DFT results

At the PBEsol level, the rhombohedral CuO2Br(11-20) surface (R-3m) (6.3 Å film) shows a surface energy of 0.51 J/m².
According to GFN1-xTB (tight binding), silicon at the sulfur position (Si_S) in 1T-TiS2 (1 in 18) (remark: doubtful: it relaxed to a cell whose proportions differ from the given one's by over 8%) has a calculated widest gap near the Fermi level of 0.424 eV and a calculated gap between filled and empty levels of 0.026 eV. In the lab, undoped TiS2 (1T, P-3m1) shows a band gap of 0.17 eV.
According to SevenNet-0 (machine-learned potential), monoclinic PtPd8Zn2 (C2/m) has a volume of 15.2 Å³ per atom.
At the PBE0 level, gallium at the manganese position (Ga_Mn) (8-fold site) in rhombohedral La3Mn2Sb3O14 (R-3m) (1 in 4) (remark: doubtful) shows a calculated widest gap near the Fermi level of 1.216 eV.
At the r2SCAN+D3(BJ)-ATM level, nitrogen at the oxygen position (N_O) in rhombohedral Cs3TeO3F3 (R3) (1 in 9) shows a calculated gap between filled and empty levels of 1.331 eV.
According to HSE06, the tetragonal CaLa2As2(100) surface (P4/mbm) (12.0 Å film) has a calculated band gap of 0.00 eV.
At the HSE06 level, the (010) surface of SrWGaO5 (C2/c) (9.1 Å film) (remark: doubtful: it includes the strain energy of another functional's geometry) shows a surface energy of 0.45 J/m².
At the PBEsol level, the tetragonal LaRhNP(100) surface (P4/nmm) (3.9 Å film) shows an electron affinity of 2.99 eV.
At the PET-OMat-S (machine-learned potential) level, tin at the aluminum position (Sn_Al) in tetragonal CoGa4Al (I4/mcm) (1 in 4) shows a substitution energy of 0.98 eV.
At the optB86b-vdW level, a slab cut parallel to the (100) plane of Pd8SbTe2 (about 7 Å thick (on the ordered crystal's own axes)) shows a calculated band gap of 0.00 eV.
At the HSE06 level, monoclinic Nb4SnAuC2 (C2/m) (remark: doubtful: the cell and its end members may not have kept one structure) shows an energy of mixing from Nb2AuC and Nb2SnC in the P63/mmc structure of -64.42 meV/atom.
According to HISS, the orthorhombic IrCo(001) surface (Pnma) (10.3 Å film) has a density of states within about 0.2 eV of the Fermi level of 0.257 states/eV per atom, a spin polarisation near the Fermi level of -34.93 % and a largest spin moment on one atom of 2.409 μB.
At the PBEsol level, the trigonal In2AlN3(10-10) surface (P-3m1) (8.2 Å film) shows a work function of 5.05 eV.
At the HISS level, the tetragonal Sc4ZrZn(110) surface (P4/mmm) (9.1 Å film) shows a calculated band gap of 0.00 eV.
At the PBEsol level, cadmium at the scandium position (Cd_Sc) in tetragonal MgY2ScC (P4/mmm) (1 in 6) shows a substitution energy of 0.88 eV.
According to PBEsol, scandium at the strontium position (Sc_Sr) in trigonal Sr2OsO6 (P-3) (1 in 6) has a substitution energy of -0.95 eV.
According to r²SCAN, the monoclinic PtNi2(100) surface (C2/m) (7.7 Å film) has a surface energy of 2.17 J/m².
At the r2SCAN+D4 level, the trigonal Na3InCl6(0001) surface (18.5 Å film) shows an ionization potential of 8.68 eV.
According to HSE06, the (110) surface of MgAgSn (I4/mmm) (4.5 Å film) (remark: doubtful: it includes the strain energy of another functional's geometry) has a surface energy of 0.59 J/m².
According to HSE06, a neutral Ca vacancy in CaAg2 (Imma) (24-atom cell, Ag-rich) (remark: doubtful: it includes the strain energy of another functional's geometry) has a formation energy of 1.50 eV.
According to r²SCAN, Cr substituting for Fe in MnFe3 (P63/mmc) (1 in 18) (remark: doubtful) has a net spin moment of the cell of 66.86 μB and a largest spin moment on one atom of 3.756 μB.
At the HSE12+SOC level, the (100) surface of BaZn2AlSn (I4mm) (4.6 Å film) (remark: doubtful: it includes the strain energy of another functional's geometry) shows a surface energy of 0.77 J/m².
According to PBEsol, the (010) surface of MgCd3Te4 (Cm) (4.6 Å film) has an electron affinity of 3.25 eV.
According to PBEsol, gallium at the iridium position (Ga_Ir) in cubic Cr3Ir (Pm-3n) (1 in 8) has a substitution energy of -0.03 eV.
According to HSE06, Pd substituting for Rh (9-fold site) in YRh4Ga6 (P-6m2) (1 in 12) has a substitution energy of 0.12 eV.
At the PBEsol level, nitrogen at the arsenic position (N_As) (next to 4 In) in monoclinic In3Ga2As2Sb3 (C2) (1 in 6) shows a calculated gap between filled and empty levels of 0.000 eV.
At the r²SCAN level, B2 FeSi shows a bulk modulus of 268 GPa. Experimentally, FeSi (Pm-3m) has a bulk modulus of 225 GPa (powder, experimental equation of state to 67 GPa).
According to r2SCAN+D3(BJ), triclinic As2OS2 (P1) has a mean electron effective mass of 0.32 electron masses.
According to r2SCAN+SOC, the (001) surface of Ti2MoGe2Si4 (C222) (19.6 Å film) has a density of states within about 0.2 eV of the Fermi level of 0.526 states/eV per atom.
At the PBEsol level, rhombohedral Ta2Nb5Co6 (R-3m) (remark: without LO-TO splitting) shows a highest zone-center phonon frequency of 316 cm⁻¹.
At the HSE06 level, a (010) film of MnIr5 (about 11 Å thick) shows a net magnetic moment of 0.43 μB per atom.
At the PBEsol level, zinc at the germanium position (Zn_Ge) in tetragonal Sr2Ir2GaGe (P4mm) (1 in 4) shows a substitution energy of 1.17 eV.